First-principles data

* thortveitite-type Mg2As2O7 (C2/m), +2% uniaxial strain along [010]: PBEsol onset of strong absorption (10 per μm) 4.463 eV, reflectance at 589 nm 9.793 %, refractive index at 589 nm 1.911, extinction coefficient at 589 nm 0.000, refractive index at 193 nm 1.956, extinction coefficient at 193 nm 0.427
* hexagonal CrSi2, +1.5% biaxial strain in the (0001) plane, other dimensions held: HSE06 calculated smallest direct gap 1.577 eV, energy relative to the unstrained cell 7.923 meV/atom, mean in-plane stress, positive in tension 7.382 GPa; vs experiment: unstrained CrSi2 (P6222): smallest direct gap 0.67 eV (optical absorption)
* C6H18Cr2N12 (R-3), +0.8% uniaxial strain along [1-100]: r2SCAN0 largest spin moment on one atom 2.741 μB
* ordered Si0.125Ge0.875 (P-4m2), -3% uniaxial strain along [001]: HSE06 calculated smallest direct gap 0.669 eV
* Co3 Fe5 Ti1 (Imm2): EAM (force field) lowest optical phonon at the zone centre (negative if imaginary) 83.25 cm⁻¹
* Cu1 F1 S1 Sr1 (P4/nmm): PBEsol lattice constant a 3.904 Å, lattice constant c 8.561 Å, density 5.147 g/cm³, mean distance to the nearest neighbour 2.413 Å; vs experiment: a = 3.957, c = 8.66 Å (diffraction)
* cubic LaMn7O12, at 6 GPa: PBEsol volume 9.7 Å³ per atom
* C5H4I2OS2 (C2/c): HSE06+D3(BJ) bulk modulus 12 GPa
* Sb1 Ti1 (P213): optB88-vdW calculated band gap 0.00 eV
* Be4 Cs1 P3 (P4/mmm): mBEEF hole mass (harmonic mean over directions) 0.358 m_e
* Mo3 Nb1 Zr2 (R-3m): PET-MAD-S 1.6 (machine-learned potential) shear modulus (Hill average) 58.40 GPa, Young's modulus (Hill average) 153.1 GPa, elastic constant C11 212.2 GPa, elastic constant C12 101.8 GPa, elastic constant C13 84.52 GPa, elastic constant C33 249.8 GPa
* Ba2 O6 Se1 Zn1 (Fm-3m): r2SCAN density 6.732 g/cm³, mean distance to the nearest neighbour 2.068 Å, lattice constant a 7.980 Å, mean distance from the Zn site to its 6 nearest neighbours 2.150 Å
* Al4 Co5 Fe1 (P4/mmm): r2SCAN volume 11.4 Å³ per atom
* Cu3Se2 (R32): HSE06 (remark: without LO-TO splitting) highest zone-center phonon 204 cm⁻¹
* Al2 Co3 Si1 (P4/mmm), spins alternating (100) planes: r2SCAN volume 11.2 Å³ per atom
* bcc V, +2.25% uniaxial strain along [111]: HSE06 volume 13.0 Å³ per atom; vs experiment: unstrained V (Im-3m): volume 13.72 Å³/atom (diffraction)